First-principles data

compound, space group, system, functional, remark, result, lab value
RuCo3Si8, Cmmm, -0.75% (001) biaxial strain, MACE-MPA-0 (machine-learned potential), -, "energy relative to the unstrained cell 1.169 meV/atom; mean in-plane stress, positive in tension -1.881 GPa", -
PbZrSe2Te, -, sheet, rVV10, -, mean distance to the nearest neighbour 2.814 Å; height between the outermost atoms 7.927 Å; lattice constant a 4.012 Å; mean distance from the Zr site to its 6 nearest neighbours 2.851 Å, -
WPt3, I4/mmm, -1.5% (001) biaxial strain, r2SCAN meta-GGA, -, "density of states within about 0.2 eV of the Fermi level 0.575 states/eV per atom; mean Fermi velocity 5.155 10⁵ m/s; energy relative to the unstrained cell 8.122 meV/atom; mean in-plane stress, positive in tension -6.177 GPa", -
selenium, P3_121, "under uniaxial strain of +1.5% in the [0001] direction, other dimensions fixed", MACE-MPA-0+D3(BJ) (machine-learned potential), doubtful: it relaxed to a cell whose proportions differ from the given one's by over 8%, "energy relative to the unstrained cell 0.984 meV/atom; uniaxial stress, positive in tension 0.729 GPa", -
tetragonal lithium indium oxide, -, "(001) biaxial strain, ε∥ = +3%, ε⊥ = 0", HSE06@PBE, -, calculated band gap 3.17 eV, "LiInO2 (I41/amd): optical gap = 4.0 eV (from a Tauc plot, at an unstated temperature, by diffuse reflectance, on a powder)"
indium, P6_3/mmc, -, GGA-PBE, -, density 6.920 g/cm³; mean distance to the nearest neighbour 3.388 Å; lattice constant a 3.392 Å; lattice constant c 11.06 Å; shortest distance from In to another atom 3.388 Å, "In (face-centred tetragonal, I4/mmm): density = 7.3 g/cm³ (293 K)"
corundum-type titanium(III) oxide, -, -, GGA-PBEsol, -, density 4.683 g/cm³; mean distance to the nearest neighbour 2.000 Å; lattice constant a 5.043 Å; lattice constant c 13.88 Å; mean distance from the Ti site to its 6 nearest neighbours 2.028 Å, "density = 4.53 g/cm³ (298 K), a = 5.149, c = 13.642 Å (corundum, 298 K)"
ordered ZnTe0.25Se0.75, R3m, -, optB88-vdW, -, energy of formation -0.61 eV/atom, -